DFT results

Crystal  Space group  Case  Functional  Result  experimental value
Sc3RuIn2  P-3m1, no. 164  treated as non-magnetic  DFT (r2SCAN)  D_calc 6.44 g/cm3; atomization energy per atom 4.40 eV/atom; total DOS at the Fermi energy 0.49 per eV per atom  -
KHf2AsSe3  P-1  -  hybrid DFT (HSE06)  computed E_gap 1.0 eV  -
MnNiSb  F-43m, no. 216  -  DFT (r2SCAN)  E_form 0.0 eV/atom  -
perovskite LuCrO3  -  double counting: following, kelvin: 600  PBEsol+DMFT at 600 K  share of the density of states projected onto magnetic ions at the poorer gap edge in dynamical mean-field theory (0 if there is no gap or a wide band sets it) 78 %; mean long-time local moment on chromium in dynamical mean-field theory 2.9 μ_B  -
Na3Al(BO3)2  P-1  -  hybrid DFT (HSE06)  computed minimum direct energy gap 5.47 eV  -
Nb2B3  P4/mbm, no. 127  -  DFT (PBE)  D_calc 6.05 g/cm3; decomposition energy (negative if stable) 1160 meV atom⁻¹; atomization energy per atom 6.17 eV/atom; total DOS at the Fermi energy 0.77 per eV per atom  -
cryolite-type Na3YCl6  P21/c, no. 14  -  DFT (PBE)  V/N 26 Å3/atom  volume = 25.23 Å³/atom (293 K, diffraction)
Mn2NiCu  Fm-3m  -  DFT (r2SCAN)  D_calc 7.54 g/cm3; atomization energy per atom 3.88 eV/atom; total DOS at the Fermi energy 0.504 per eV per atom  -